Calculated properties

Within r²SCAN+U, CaMgCrO4F in C2/c is found to have a volume of 12 Å^3/atom.
Within r²SCAN, V12NiSi3 in Pmmm is found to have a volume of 13 Å^3/atom.
Mg14FeGa in Amm2 was studied in r²SCAN, where its volume equals 21 Å^3/atom.
RbHTeOF4 in C2/c was studied in r²SCAN, where its volume equals 16 Å^3/atom.
Within r²SCAN, Ac2UPuN4 in P2/m is found to have a volume of 17 Å^3/atom.
ScMgRh2Ga2 in P-3m1 was studied in r²SCAN, where its volume equals 16 Å^3/atom.
ordered Mg0.2Cd0.8O in I4/mmm was studied in r²SCAN, where its volume equals 12 Å^3/atom.
K2Zr(OH)6 in R-3 was studied in r²SCAN, where its volume equals 11 Å^3/atom.
MnNi3 in I4/mmm was studied in r²SCAN, where its volume equals 11 Å^3/atom. Experimentally, MnNi3 (Pm-3m) has a volume of 11.60 Å³/atom (diffraction).
Within r²SCAN+rVV10, In2(BF4)F in Cm is found to have a volume of 16 Å^3/atom.
Within r²SCAN+rVV10, K2NpS4 in I4/mmm is found to have a volume of 29 Å^3/atom.
Within r²SCAN, TaFeIrGa in F-43m is found to have a volume of 14 Å^3/atom.
CaTeSe2 in P4/mmm was studied in r²SCAN+rVV10, where its volume equals 27 Å^3/atom.
Sc2AgAl2 in C2/m was studied in r²SCAN, where its volume equals 20 Å^3/atom.
Within r²SCAN, CeRu3Si2 in P6/mmm is found to have a volume of 16 Å^3/atom.
SrCm2O4 in Cmcm was studied in r²SCAN, where its volume equals 16 Å^3/atom.
KNiCl3 in P63/mmc was studied in r²SCAN+U, where its volume equals 24 Å^3/atom. In experiments on KNiCl3 (P63cm), the volume is 23.80 Å³/atom (diffraction).
Ca4Pd2Pt in R-3m was studied in r²SCAN, where its volume equals 24 Å^3/atom.
Li2PdH4 in I4/mmm was studied in r²SCAN, where its volume equals 9 Å^3/atom.
CaMn3Sn4O12 in Im-3 was studied in r²SCAN+U, where its volume equals 12 Å^3/atom.
Within r²SCAN, ScIr2Zn in P4/mmm is found to have a volume of 15 Å^3/atom.
Within r²SCAN, Ni5Cu3 in R-3m is found to have a volume of 11 Å^3/atom.
HfMoFe in Imma was studied in r²SCAN, where its volume equals 16 Å^3/atom.
Within r²SCAN, SrTaO2N in Pc is found to have a volume of 13 Å^3/atom.
CaIn2CrF6 in Pmmn was studied in r²SCAN+U, where its volume equals 17 Å^3/atom.
Within r²SCAN, AlAsO4 in Cmcm is found to have a volume of 10 Å^3/atom. Experimentally, AlAsO4 (P3121) has a volume of 13.68 Å³/atom (diffraction).
Within r²SCAN+rVV10, C24H22CuN4O10S2 in P-1 is found to have a volume of 9 Å^3/atom.
Within r²SCAN, Sr3InAlSn2 in Imm2 is found to have a volume of 33 Å^3/atom.
Within r²SCAN+rVV10, Tl2PuSe3 in C2/m is found to have a volume of 30 Å^3/atom.
Within r²SCAN+U, europium orthochromite (EuCrO3) is found to have a volume of 11 Å^3/atom.
KTl2Br4 in P2/m was studied in r²SCAN+rVV10, where its volume equals 39 Å^3/atom.
Within r²SCAN, Pd2HfIn in Fm-3m is found to have a volume of 18 Å^3/atom.